DFT results

Ba2PH (P4/nmm) by PET-OMat-S (machine-learned potential) -> average volume per atom 28.3 A^3/atom
alpha-Sr₂CrO₄ (#139), parallel spins by DFT-r2SCAN -> average volume per atom 12.9 A^3/atom [expt.: Sr2CrO4 (Pna21): volume = 14.80 Å³/atom (diffraction)]
tetragonal Sc₂Ni₉Ga (#123) by DFT-PBEsol -> average volume per atom 11.8 A^3/atom
GaBPAs (R3m) by DFT-PBEsol -> average volume per atom 16.7 A^3/atom